Computed values

## Mg₄IrZn₂ (R3̄m)
DFT (r2SCAN) results
remark: metallic, and in good metals electrons carry most of the heat
bulk over shear modulus: 1.61
longitudinal sound speed: 4.70 km/s
transverse sound speed: 2.74 km/s
mean sound speed: 3.04 km/s
Debye temperature: 346 K
minimum lattice thermal conductivity: 0.83 W/(m K)

## zinc tin antimonide (P4̄m2)
r²SCAN+rVV10 results
bulk over shear modulus: 1.87
longitudinal sound speed: 3.89 km/s
transverse sound speed: 2.17 km/s
mean sound speed: 2.42 km/s
Debye temperature: 229 K
minimum lattice thermal conductivity: 0.46 W/(m K)
lab value: ZnSnSb2 (I-42d): longitudinal speed of sound 4.028 km/s (polycrystal, 295 K, ultrasonic pulse echo), transverse speed of sound 2.302 km/s (polycrystal, 295 K, ultrasonic pulse echo), mean speed of sound 2.558 km/s (polycrystal, 295 K, Debye average of pulse-echo speeds extrapolated to zero porosity), Debye temperature 243 K (polycrystal, from elastic constants, from pulse-echo speeds of sound extrapolated to zero porosity)

## PtSnS₄ (C2/m)
r²SCAN+rVV10 results
bulk over shear modulus: 1.54
longitudinal sound speed: 3.80 km/s
transverse sound speed: 2.24 km/s
mean sound speed: 2.48 km/s
Debye temperature: 268 K
minimum lattice thermal conductivity: 0.61 W/(m K)

## HfNbCuSi2 (C2/m)
DFT (r2SCAN) results
remark: metallic, and in good metals electrons carry most of the heat
bulk over shear modulus: 1.64
longitudinal sound speed: 6.16 km/s
transverse sound speed: 3.57 km/s
mean sound speed: 3.97 km/s
Debye temperature: 478 K
minimum lattice thermal conductivity: 1.2 W/(m K)

## 3R-niobium diselenide
r²SCAN+rVV10 results
remark: metallic, and in good metals electrons carry most of the heat
bulk over shear modulus: 1.73
longitudinal sound speed: 3.58 km/s
transverse sound speed: 2.04 km/s
mean sound speed: 2.27 km/s
Debye temperature: 240 K
minimum lattice thermal conductivity: 0.54 W/(m K)
lab value: NbSe2 (layered hexagonal, P63/mmc): Debye temperature 224 K (single crystal, calorimetric, specific heat)

## La₂PdZn (P2₁/m)
DFT (r2SCAN) results
remark: metallic, and in good metals electrons carry most of the heat
bulk over shear modulus: 5.24
longitudinal sound speed: 2.97 km/s
transverse sound speed: 1.16 km/s
mean sound speed: 1.31 km/s
Debye temperature: 131 K
minimum lattice thermal conductivity: 0.33 W/(m K)

## Zr₄Ru₃Rh (Pmmm)
DFT (r2SCAN) results
remark: metallic, and in good metals electrons carry most of the heat
bulk over shear modulus: 2.73
longitudinal sound speed: 5.51 km/s
transverse sound speed: 2.73 km/s
mean sound speed: 3.06 km/s
Debye temperature: 352 K
minimum lattice thermal conductivity: 0.91 W/(m K)

## Sr₂MnSnO₆ (P4/mmm)
r²SCAN+U results
bulk over shear modulus: 1.57
longitudinal sound speed: 7.29 km/s
transverse sound speed: 4.28 km/s
mean sound speed: 4.74 km/s
Debye temperature: 613 K
minimum lattice thermal conductivity: 1.7 W/(m K)

## V5GaB2 (I4/mcm)
DFT (r2SCAN) results
remark: metallic, and in good metals electrons carry most of the heat
bulk over shear modulus: 1.39
longitudinal sound speed: 8.21 km/s
transverse sound speed: 4.98 km/s
mean sound speed: 5.50 km/s
Debye temperature: 727 K
minimum lattice thermal conductivity: 2.0 W/(m K)

## Ca₂BiMnO₆ (Cmc2₁)
r²SCAN+U results
bulk over shear modulus: 2.19
longitudinal sound speed: 4.79 km/s
transverse sound speed: 2.55 km/s
mean sound speed: 2.85 km/s
Debye temperature: 348 K
minimum lattice thermal conductivity: 0.93 W/(m K)

## Mg6CoVO8 (P4/mmm)
r²SCAN+U results
bulk over shear modulus: 1.40
longitudinal sound speed: 8.95 km/s
transverse sound speed: 5.42 km/s
mean sound speed: 5.99 km/s
Debye temperature: 842 K
minimum lattice thermal conductivity: 2.5 W/(m K)

## Y2PtGeSi (C2/m)
DFT (r2SCAN) results
remark: metallic, and in good metals electrons carry most of the heat
bulk over shear modulus: 1.79
longitudinal sound speed: 4.83 km/s
transverse sound speed: 2.73 km/s
mean sound speed: 3.04 km/s
Debye temperature: 331 K
minimum lattice thermal conductivity: 0.77 W/(m K)